First-principles data

HfO$_8$Ti$_2$Zr in #119 | GGA-PBEsol | volume: 12.1 Å³ per atom
Sn2O in P-3m1 | r²SCAN | volume: 19.5 Å³ per atom
RhCo3 in Cmmm | GGA-PBE | volume: 11.9 Å³ per atom
Ca$_2$F$_6$Sr in #139, ε$_{biax}$ = -2% in the (001) plane | r²SCAN+D3(BJ) | volume: 13.8 Å³ per atom
CGeSiSn in #156, uniaxial [0001] strain of +3.6% | MACE-MPA-0 (machine-learned potential) | volume: 19.1 Å³ per atom
marcasite-type RuSb$_2$ | PET-MAD-S 1.6 (machine-learned potential) | volume: 21.6 Å³ per atom; vs lab value: volume 21.05 Å³/atom (diffraction)
C$_2$GeRe$_6$Si in #123 | GGA-PBEsol | volume: 13.2 Å³ per atom
O$_7$RuSr$_3$Zr in #107 | r²SCAN | volume: 14.1 Å³ per atom
CoNi$_2$Si$_6$ in #71 | GGA-PBEsol | volume: 12.7 Å³ per atom
CuSn4 in Ccce, -2% biaxial strain in the (001) plane | GGA-PBE | volume: 24.0 Å³ per atom
Co$_2$Mn in #164, uniaxial [1-100] strain of -1% | LDA | volume: 9.7 Å³ per atom
CdMg$_2$O$_6$Zn$_3$ in #8, uniaxial [010] strain of +3% | GGA-PBEsol | volume: 12.6 Å³ per atom
TiTaNbC3 in I4mm, +1% uniaxial strain along [110] | r²SCAN | volume: 11.0 Å³ per atom
As$_3$Ga$_5$Sb$_2$ in #160 | PET-OMAD-S (machine-learned potential) | volume: 25.0 Å³ per atom
NbP$_4$Ta in #8, uniaxial [100] strain of +2.4% | PET-MAD-S 1.6 (machine-learned potential) | volume: 16.2 Å³ per atom
F$_4$Ge$_3$P$_4$Zn$_3$ in #44 | SevenNet-0 (machine-learned potential) (remark: doubtful: it relaxed to a cell whose proportions differ from the given one's by over 8%) | volume: 18.6 Å³ per atom